Crystal & Space group & Case & measured & Theory & Remark & Result \\
\hline
1T-SnS$_2$ & - & point defect $\mathrm{Bi_{Sn}}$, 1 out of 9 & - & rev-vdW-DF2 & - & calculated E$_{gap}$ (HOMO-LUMO) 0.000 eV \\
Sr$_4$HfCoO$_8$ & Cmmm & neutral point defect $\mathrm{O_{i}}$, simulation box of 28 atoms & - & r2SCAN meta-GGA & - & maximum host-atom displacement 0.369 Å \\
Y$_5$Rh$_2$O$_{12}$ & C2/m & - & - & HSE06 hybrid DFT & - & net magnetization 0.2 Bohr magnetons per atom \\
Nb$_3$Al$_2$C & P4$_1$32 & point defect $\mathrm{Re_{Nb}}$, 1 out of 12 & - & r2SCAN meta-GGA & - & energy of substitution 1.1 eV \\
Sc$_{12}$Ir$_2$Te$_3$Se & P-6 & - & - & r2SCAN meta-GGA & - & density of electronic states g(E) within roughly 0.4 eV on either side of the Fermi level 0.959 states/eV per atom; ΔE$_{mix}$ vs. P-62m Sc$_6$IrTe$_2$ and P-62m Sc$_6$IrSe$_2$ 6.018 meV/atom \\
Hf$_3$TiV$_2$Si$_4$Ge$_2$ & Pmm2 & - & - & PET-OMat-S (machine-learned potential) & doubtful: the cell and its end members may not have kept one structure & ΔE$_{mix}$ vs. Cmmm Ti$_2$VSi$_2$Ge and Cmmm Hf$_2$VSi$_2$Ge 9.885 meV/atom \\
Ta2MoFe & Fm-3m & (110) surface, 6.6 Å film & - & DFT-LDA & doubtful & density of electronic states g(E) within roughly 0.2 eV on either side of the Fermi level 1.109 states/eV per atom \\
W$_2$MoSe$_2$Te$_4$ & P-6m2 & point defect $\mathrm{Nb_{Mo}}$, 1 out of 4 & - & M11 & doubtful & calculated width of the largest electronic gap close to E$_F$ 1.204 eV; total magnetic moment per cell 0.000 μ_B; maximum local spin moment 0.000 μ_B \\
NbV$_5$W$_4$ & P4/mmm & - & - & MACE-MPA-0 (machine-learned potential) & without LO-TO splitting & highest Γ-point phonon frequency 296 cm^-1 \\
Zn$_8$SeTe$_7$ & P3m1 & neutral point defect $\mathrm{Vac_{Zn}}$ (site 3 of 8), simulation box of 48 atoms & - & r2SCAN+rVV10 & doubtful: the moment doesn't fit the electron count, so bands are partly filled on this k-mesh & calculated width of the largest electronic gap close to E$_F$ 1.047 eV; calculated E$_{gap}$ (HOMO-LUMO) 0.000 eV \\
Hf$_2$AlC MAX phase & - & - & - & N12 & - & density of electronic states g(E) within roughly 0.2 eV on either side of the Fermi level 0.307 states/eV per atom \\
Fe$_2$P$_2$O$_7$ & P2$_1$/c & - & volume = 10.37 Å³/atom (296 K, diffraction) & GGA-PBEsol & - & volume per atom 11 Å³/atom \\
K$_2$ZnGe$_2$O$_6$ & C222$_1$ & - & - & GW (G₀W₀@r2SCAN) & - & calculated width of the largest electronic gap close to E$_F$ 5.579 eV; calculated E$_{gap}$ (HOMO-LUMO) 5.579 eV \\
Y4N3 & I4/mmm & (100) surface, 4.9 Å film & - & SOGGA & - & work function 2.3 eV \\
ZrCuSn & P-6m2 & (11-20) slab, 4.4 Å slab & - & HSE06 hybrid DFT & - & work function 4.5 eV \\
Zn$_2$SeTe & Cm & - & - & HSE06 hybrid DFT & - & min. internuclear distance 2.466 Å \\